When a Sb_S center in rock-salt MgS (on 1 of 27 sublattice sites) is calculated with DFT-PBE, the computed widest gap near the Fermi level is 1.523 eV and the computed gap between filled and empty levels is 0.000 eV.
When Ni substituting for Ti (site 1 of 2) in BaSr2Ti3O9 (P-3m1) (16.7% Ni) is calculated with HSEsol (remark: doubtful), the computed widest gap near the Fermi level is 2.021 eV.
When an As_Al⁰ center (next to 3 As and 1 P) in Al₂AsInP₂ (P3m1) (54 atoms/cell) is calculated with DFT-PBE, the computed widest gap near the Fermi level is 0.317 eV and the computed gap between filled and empty levels is 0.317 eV.
We ran HSE06@PBE on a V_O⁰ center (next to 1 Mg and 3 Zn) in MgZnO₂ (magnesium zinc oxide) (P3m1) (36 atoms/cell) and found that its computed widest gap near the Fermi level is 2.915 eV and its computed gap between filled and empty levels is 2.915 eV. Measurements on Mg0.5Zn0.5O (alloy) find a band gap of 4.5 eV (film).
When a Ti_Zr⁰ center in N₂OTiZr (Cc) (30 atoms/cell) is calculated with HSE06+D3(BJ)-ATM, the computed widest gap near the Fermi level is 2.751 eV and the computed gap between filled and empty levels is 2.751 eV.
We ran HSE06@PBE on a Se_S⁰ center in SSeZn₂ (P4̄m2) (biaxial ε_∥ = -0.8% on (001), 32 atoms/cell) and found that its computed widest gap near the Fermi level is 2.740 eV and its computed gap between filled and empty levels is 2.740 eV.
When a neutral O vacancy (site 2 of 3) in SnSi3O8 (Immm) (36-atom cell) is calculated with DFT (r2SCAN), the computed widest gap near the Fermi level is 3.590 eV and the computed gap between filled and empty levels is 3.590 eV.
When a C_N center (site 4 of 6) in InAl₅N₆ (indium aluminum nitride) (P3m1) (dopant: C, 5.56%) is calculated with hybrid DFT (HSE06), the computed widest gap near the Fermi level is 1.227 eV, the computed gap between filled and empty levels is 0.000 eV and the largest spin moment on one atom is 0.299 μB.
When AlB₅N₆ (Cm) is calculated with PBE+D3(BJ), the computed widest gap near the Fermi level is 4.691 eV and the computed gap between filled and empty levels is 4.691 eV.
When a Se_S⁰ center (site 2 of 3) in S₃SeW₂ (P3m1) (24 atoms/cell) is calculated with B3LYP, the computed widest gap near the Fermi level is 1.867 eV and the computed gap between filled and empty levels is 1.867 eV.
We ran vdW-DF-cx on an As_Se center in MoSe₂Te₂W (P6̄m2) (on 1 of 8 sublattice sites) (remark: doubtful) and found that its computed widest gap near the Fermi level is 0.442 eV.
When Ca substituting for Ba in Ba2HfZrO6 (P4/mmm) (1 in 6) is calculated with DFT-PBEsol, the computed widest gap near the Fermi level is 3.442 eV and the computed gap between filled and empty levels is 3.442 eV.
We ran DFT (LDA) on Mg substituting for Na in NaLiTa2O6 (R3) (1 in 4) and found that its computed widest gap near the Fermi level is 3.113 eV and its computed gap between filled and empty levels is 0.000 eV.
We ran HSE03 on S₅Se₂Sn₄Te (Cm) and found that its computed widest gap near the Fermi level is 0.604 eV and its computed gap between filled and empty levels is 0.604 eV.
When a V_Te⁰ center (next to 3 W) in WMoTe₄ (tungsten molybdenum telluride) (P6̄m2) (24 atoms/cell) is calculated with HSE06@PBE, the computed widest gap near the Fermi level is 0.663 eV and the computed gap between filled and empty levels is 0.663 eV.
When a Zn_Cd⁰ center in MgCdZnO₃ (magnesium cadmium zinc oxide) (P2₁) (24 atoms/cell) is calculated with HSE06@PBE, the computed widest gap near the Fermi level is 2.540 eV and the computed gap between filled and empty levels is 2.540 eV.
We ran PBE0@PBE on a S_Se center (6-fold site) in a sheet of LiSbSe₂ (on 1 of 16 sublattice sites) and found that its computed widest gap near the Fermi level is 0.549 eV and its computed gap between filled and empty levels is 0.549 eV.
When zinc-blende BP (F-43m) is calculated with PW91, the computed widest gap near the Fermi level is 1.299 eV and the computed gap between filled and empty levels is 1.299 eV. In the lab, it shows a band gap of 2.0 eV (zinc blende).
We ran HSEsol on a V_O⁰ center (site 2 of 2) in O₂Si (P6₃22) (36 atoms/cell) and found that its computed widest gap near the Fermi level is 6.747 eV and its computed gap between filled and empty levels is 6.747 eV. When undoped O2Si (amorphous) is measured, the band gap is 9.3 eV (photoconductivity).
We ran revPBE on InGaAl₂P₄ (indium gallium aluminum phosphide) (R3m) and found that its computed widest gap near the Fermi level is 1.306 eV and its computed gap between filled and empty levels is 1.306 eV.
We ran DFT-PBE on an In_Hf center (site 1 of 2) in Hf₃ZrO₈ (hafnium zirconium oxide) (Pmm2) (on 1 of 6 sublattice sites) and found that its computed widest gap near the Fermi level is 4.041 eV and its computed gap between filled and empty levels is 0.000 eV.
We ran DFT (r2SCAN) on Sc₃AlN₄ (scandium aluminum nitride) (I4/mmm) and found that its computed widest gap near the Fermi level is 0.767 eV and its computed gap between filled and empty levels is 0.767 eV.
When S₆Se₄W₅ (Cm) is calculated with HSE06@PBE, the computed widest gap near the Fermi level is 1.412 eV and the computed gap between filled and empty levels is 1.412 eV.
When a V_Te⁰ center in SeTeZn₂ (R3m) (biaxially strained by +0.5% in the (0001) plane ({111} in cubic notation), cell of 28 atoms) is calculated with HSEsol, the computed widest gap near the Fermi level is 2.128 eV and the computed gap between filled and empty levels is 2.128 eV. Experimentally, undoped ZnSe0.5Te0.5 (alloy, F-43m) has a band gap of 2.3 eV.
We ran DFT-PBEsol on a V_B⁰ center in KBBF (BBe₂F₂KO₃) (36 atoms/cell) and found that its computed widest gap near the Fermi level is 4.663 eV and its computed gap between filled and empty levels is 0.000 eV. Measurements on undoped BBe2F2KO3 (R32) find an optical gap of 8.45 eV (UV absorption edge).
We ran DFT (r2SCAN) on a Ge_Sb center in half-Heusler PtSbY (dopant: Ge, 12.5%) and found that its computed widest gap near the Fermi level is 0.455 eV and its computed gap between filled and empty levels is 0.000 eV. Experiment gives undoped PtSbY (F-43m) a band gap of 0.16 eV (high-temperature resistivity).
We ran LAK on BiSbSeTe₂ (Cm) and found that its computed widest gap near the Fermi level is 0.386 eV and its computed gap between filled and empty levels is 0.386 eV.
When a Cd_Sc center (site 1 of 2) in GaSc₃O₆ (gallium scandium oxide) (R3̄) (on 1 of 12 sublattice sites) is calculated with DFT (r2SCAN), the computed widest gap near the Fermi level is 4.457 eV and the computed gap between filled and empty levels is 0.000 eV.
When a S_Se⁰ center (site 1 of 5) in S₃Se₅Sn₂Zr₂ (P1) (24 atoms/cell) is calculated with DFT (r2SCAN), the computed widest gap near the Fermi level is 0.686 eV and the computed gap between filled and empty levels is 0.686 eV.
We ran mBJ on a V_As⁰ center in Al₄AsP₃ (Cm) (32 atoms/cell) and found that its computed widest gap near the Fermi level is 1.120 eV and its computed gap between filled and empty levels is 0.663 eV.
When GeN₄Si₂ (P2₁/m) is calculated with DFT-PBEsol, the computed widest gap near the Fermi level is 3.620 eV and the computed gap between filled and empty levels is 3.620 eV.
When a Sn_Ge⁰ center (site 1 of 2) in GeN₄SiSn (Pm) (28 atoms/cell) is calculated with vdW-DF-cx, the computed widest gap near the Fermi level is 1.373 eV and the computed gap between filled and empty levels is 1.373 eV.